Computed values

cubic ordered Mg0.75Hg0.25Se (P-43m) / DFT-PBEsol (remark: without LO-TO splitting) / highest optical phonon frequency at Γ: 294 cm^-1
Ti2InGe (P63/mmc) / DFT-r2SCAN (remark: without LO-TO splitting) / highest optical phonon frequency at Γ: 303 cm^-1
rock-salt NbC (Fm-3m), +1.2% uniaxial strain along [110] / PET-OMAD-S (machine-learned potential) (remark: without LO-TO splitting) / highest optical phonon frequency at Γ: 526 cm^-1; vs experiment: unstrained NbC (Fm-3m): zone-centre TO phonon 17 THz (zone-centre optical mode, TO and LO not distinguished)
cubic lutetium dihydride / AM05 (remark: without LO-TO splitting) / highest optical phonon frequency at Γ: 1201 cm^-1; vs experiment: highest zone-centre phonon 1200 cm⁻¹ (powder, Raman spectroscopy)